NaH3O2 in Pbca, sheet, 1L nanosheet by DFT (LDA) → calculated direct gap Eg,dir 4.341 eV
SrHOBr in C2/m by HISS → calculated direct gap Eg,dir 6.308 eV
K2Mg2Si2O7 in P-31m by SOGGA → calculated direct gap Eg,dir 5.071 eV
InGaAlP3(010) surface in Cc, 17.8 Å thick layer by HISS → calculated direct gap Eg,dir 2.666 eV
ordered MoSe0.5S1.5 in Pm, sheet, 2 monolayers by HSE06+D3 → calculated direct gap Eg,dir 1.874 eV
LiSeAsS(010) surface in Cm, 10.6 Å thick layer by DFT-r2SCAN → calculated direct gap Eg,dir 1.444 eV
SrGaAlSe4 in P4/nbm by DFT-HSE06 → calculated direct gap Eg,dir 3.053 eV
CdS in R3m, (11-20) surface, 10.3 Å film by DFT-HSE06 → calculated direct gap Eg,dir 2.645 eV [lab value: bulk CdS (P63mc): band gap = 2.42 eV]
RbK2SnSb3 in Cm by HISS+SOC → calculated direct gap Eg,dir 0.248 eV
Hg3ZnSe2Te2 in R3m by HISS → calculated direct gap Eg,dir 0.157 eV
HgS in Pmmn, (100) surface, 6.3 Å film by SCAN+rVV10 → calculated direct gap Eg,dir 1.131 eV [lab value: bulk HgS (P3121): band gap = 2.0 eV (red form)]
BaCaZnAs2 in Cmc21 by DFT-HSE06 → calculated direct gap Eg,dir 1.313 eV
AgAlS2(10-10) surface in R-3m, 10.1 Å thick layer by DFT-HSE06 → calculated direct gap Eg,dir 0.164 eV [lab value: bulk AgAlS2 (I-42d): band gap = 3.13 eV (single crystal, room-temperature gap)]
Ca2ZrO4(100) surface in Pbam, 14.2 Å thick layer by DFT-HSE06 → calculated direct gap Eg,dir 3.807 eV
Tl2ZrBr6 in R-3, sheet, 3 monolayers by DFT (LDA) → calculated direct gap Eg,dir 2.533 eV
In4GaAs4Sb in I-4m2, (100) surface, 8.6 Å film by sX-LDA → calculated direct gap Eg,dir 0.896 eV
rock-salt SnSe(001) surface, 14.9 Å thick layer by DFT-HSE06 → calculated direct gap Eg,dir 0.235 eV [lab value: bulk SnSe (orthorhombic (GeS-type, Pnma)): smallest direct gap = 1.07 eV (single crystal, 20 K, photoreflectance)]
MgBeZn2Te4(11-20) surface in P3m1, 10.6 Å thick layer by DFT-r2SCAN → calculated direct gap Eg,dir 2.686 eV
In2AlN3(100) surface in I-4m2, 6.7 Å thick layer by DFT-PBEsol → calculated direct gap Eg,dir 0.705 eV
CdGeN2(010) surface in Pna21, 13.7 Å thick layer by DFT-HSE06 → calculated direct gap Eg,dir 2.245 eV
KNaGe2As2(11-20) surface in P3m1, 7.6 Å thick layer by DFT-PBEsol → calculated direct gap Eg,dir 0.683 eV
Ca2Hf3O8 in C2/m by DFT-HSE06 → calculated direct gap Eg,dir 6.030 eV
FrNa2P in Pmmn by HSE12s → calculated direct gap Eg,dir 0.656 eV
AsP in P21/m, sheet, 3 layers by vdW-DF2 → calculated direct gap Eg,dir 0.817 eV [lab value: bulk AsP (alloy, Cmce): band gap = 0.23 eV (FTIR absorption)]
YLuO3(11-20) surface in R3c, 11.4 Å thick layer by DFT-HSE06 → calculated direct gap Eg,dir 4.641 eV
ZnO2(001) surface in Pa-3, 7.3 Å thick layer by HSE12 → calculated direct gap Eg,dir 4.567 eV
SnPtSSe3 in Cm, sheet, 2 layers by TASK → calculated direct gap Eg,dir 1.618 eV
Cd2OS(110) surface in Cmc21, 3.5 Å thick layer by MS-B86bl → calculated direct gap Eg,dir 2.127 eV
Ca2NCl(11-20) surface in P63/mmc, 5.4 Å thick layer by DFT-HSE06 → calculated direct gap Eg,dir 1.573 eV
InGaPSb in Pmm2, (100) surface, 10.5 Å film by DFT-r2SCAN → calculated direct gap Eg,dir 0.763 eV
monoclinic LaTaO4 in P21/c, (001) surface, 7.6 Å film by DFT-HSE06 → calculated direct gap Eg,dir 5.603 eV
CuInS2(11-20) surface in R3m, 3.9 Å thick layer by N12-SX → calculated direct gap Eg,dir 2.485 eV [lab value: bulk CuInS2 (chalcopyrite, I-42d): band gap = 1.5 eV]